Calculated properties

| crystal | symmetry | system | functional | result | experiment |
|---|---|---|---|---|---|
| Sc2Ge2Te5 | P-3m1 | - | rVV10 | a-axis lattice constant 4.234 angstrom; c 17.25 angstrom; density 5.413 g/cc; mean NN distance 2.957 angstrom | - |
| V6W6Fe | R-3m | - | DFT-PBE | a-axis lattice constant 4.916 angstrom; c 26.99 angstrom | - |
| LaNiSi | I41md | -1.5% biaxial strain in the (001) plane | DFT-r2SCAN | a-axis lattice constant 4.126 angstrom; c 14.14 angstrom; density 6.226 g/cc; mean NN distance 2.607 angstrom; shortest Si–neighbor distance in the first coordination shell 2.365 angstrom; longest Si bond length in the first coordination shell 2.380 angstrom | unstrained LaNiSi (I41md): a = 4.18, c = 14.078 Å (powder XRD) |
| SnSi4C5 | P3m1 | - | DFT-PBEsol | a-axis lattice constant 3.175 angstrom; c 13.07 angstrom; density 4.238 g/cc; mean NN distance 1.903 angstrom | - |
| SnGeSi4O12 | C2 | - | DFT-PBEsol | a-axis lattice constant 8.880 angstrom; unit cell dimension b 4.903 angstrom; c 11.23 angstrom; density 3.366 g/cc; mean NN distance 1.652 angstrom; conventional-cell β 90.57 ° | - |
| Fe3CoS2Se2 | Pm | -3% uniaxial strain along [100] | DFT-PBEsol | a-axis lattice constant 4.965 angstrom; unit cell dimension b 3.318 angstrom; c 6.336 angstrom; density 7.232 g/cc; mean NN distance 2.194 angstrom; shortest Co–neighbor distance in the first coordination shell 2.194 angstrom | - |
| trigonal GST225 | - | +2% uniaxial strain along [1-100] | rev-vdW-DF2 | a-axis lattice constant 4.338 angstrom; c 16.98 angstrom; density 6.235 g/cc; mean NN distance 3.005 angstrom; shortest Ge–neighbor distance in the first coordination shell 2.990 angstrom; longest Ge bond length in the first coordination shell 3.029 angstrom | unstrained Ge2Sb2Te5 (stable trigonal, P-3m1): a = 4.2, c = 17.2 Å (electron diffraction); unstrained Ge2Sb2Te5 (trigonal, P-3m1): density 6.35 g/cm³ (single crystal, X-ray density) |
| InGaPAs | R3m | -2% biaxial strain in the (0001) plane | DFT-PBE | a-axis lattice constant 4.058 angstrom; c 20.48 angstrom; density 4.953 g/cc; mean NN distance 2.442 angstrom; shortest Ga–neighbor distance in the first coordination shell 2.377 angstrom; longest Ga bond length in the first coordination shell 2.488 angstrom | - |